Co3RhBi4 (space group No. 164) / r2SCAN+rVV10 / largest atomic moment: 1.64 μB / magnetisation: 0.34 T / size of the spin polarisation at Fermi level: 8 % / lead of parallel spins over the best other order: 19 meV per magnetic atom
Y3Zr2N4 (space group No. 164) / r2SCAN+rVV10 / volume: 15.1 Å³/atom
CrNb11N6 (space group No. 8), double counting: following, bands: pbesol, kelvin: 600 / PBEsol+DMFT at 600 K / magnetic ions' share of the states at the poorer edge of the gap by DMFT, taken as 0 if there is no gap or a wide band sets it: 0.00 %
NiPtGeO5 (space group No. 2) / r2SCAN+U / volume: 10.4 Å³/atom
Bi2SnTe5 (space group No. 5) / r2SCAN+rVV10 / volume: 34.1 Å³/atom
NbCuAu3As3 (space group No. 8) / PET-MAD, harmonic, on a structure that the potential relaxed and DFT didn't / lowest optical phonon at Γ (negative if imaginary) by a learned potential: 6 cm⁻¹ / highest phonon at Γ without the LO shift by a learned potential: 285 cm⁻¹ / lowest phonon among the waves that double the cell (negative if imaginary) by a learned potential: 3 cm⁻¹ / most imaginary phonon (negative, or 0 if there is none) by a learned potential: 0 cm⁻¹ / top of the phonon spectrum by a learned potential: 289 cm⁻¹ / mean phonon frequency by a learned potential: 132 cm⁻¹
SrLaCrRuO6 (space group No. 4) / DFT-r2SCAN / volume: 11.9 Å³/atom
Ca4NiO5 (space group No. 71) / r2SCAN+U / net magnetic moment: 0.00 μB/atom
Li3Co4Ni3Ga8 (space group No. 65) / DFT-r2SCAN / bulk modulus: 118 GPa
BeSeO4 (space group I-4) / DFT-HSE06 / calculated band gap: 6.56 eV
La4Sb3 (space group No. 220) / r2SCAN+rVV10 / formation energy: -1.34 eV/atom; vs experimental value: formation enthalpy = -832.1 kJ/mol (300 K, direct-reaction isoperibol calorimetry)
Ni3IrSb8 (space group No. 10) / r2SCAN+DMFT at 600 K with a fixed double counting / magnetic ions' share of the states at the poorer edge of the gap by DMFT, taken as 0 if there is no gap or a wide band sets it: 0.00 %